compound; symmetry; case; theory; remark; result; measured
C2CrHfN2Ti2; Cm; ordered Cm structure with 29% unlike-atom pairs; MS1; -; net magnetic moment μ 0.30 μB/atom; -
carbon disulfide (CS2); P63/mmc; P = 1.5 GPa; MS-PBEl; doubtful: it includes the strain energy of another functional's geometry; enthalpy with the Pnma phase taken as zero 1520 meV per atom; -
Al3Sc2In2N7; I4/mmm; -; PET-OMat-S (machine-learned potential); -; lowest zone-center optical phonon frequency (negative if imaginary) -168.7 cm^-1; -
Li2S2SiTe2Zn; C2; -; HSE12s; -; "photon energy at which the absorption coefficient reaches 10 μm⁻¹ 3.493 eV; reflectivity R(λ = 589 nm) 18.95 %; refractive index at 589 nm 2.542; extinction coefficient at 589 nm 0.000; refractive index at 193 nm 2.415; extinction coefficient at 193 nm 1.461"; -
Ca6SnSiO2; P4/mmm; -; HSE06; -; computed lowest direct bandgap 0.438 eV; -
C20H28S4; P-1; -; r2SCAN+D4; doubtful: it includes the strain energy of another functional's geometry; ΔEf -0.10 eV atom⁻¹; -
AuCu8; I4/mmm; -; SevenNet-l3i5 (machine-learned potential); -; cell volume per atom 12.6 A^3/atom; -
Al4As4BSb; I-4m2; -; PBEsol; doubtful: the gap is so narrow that the bands may be inverted; average electron effective mass 0.16 m_e; -
Ag5Sc4Zr; P4/mmm; -; r2SCAN+D3(BJ); -; cell volume per atom 19.5 A^3/atom; -
TaWSn2S8; P3m1; -; r2SCAN+D3(BJ); -; ΔEf -0.63 eV atom⁻¹; -
Fe2CoNi; P-6m2; -; MACE-MPA-0 (machine-learned potential); without LO-TO splitting; highest-frequency Γ mode without LO–TO splitting 225 cm^-1; -
rhombohedral selenium; R-3; P = 4.5 GPa; vdW-DF3-opt2; -; cell volume per atom 22.3 A^3/atom; Se (R-3) at ambient pressure: volume 27.51 Å³/atom (diffraction)
SbGa3N2As2; Cm; at 3 GPa; r2SCAN; -; cell volume per atom 17.7 A^3/atom; -
Al2Cd2Te5; P-3m1; -; r2SCAN+D3(BJ); -; cell volume per atom 30.7 A^3/atom; -
PtSe8Sn2Zr; P2/m; -; HSE06+D3; -; "d_min(Se–first shell) 2.491 Å; maximum first-shell Se–neighbour separation r_max 2.718 Å"; -
sodium octafluorotantalate (Na3TaF8); C2/c; +2% biaxial strain in (100), no Poisson relaxation; GW (G0W0 from PBE); -; computed band gap Eg 9.01 eV; -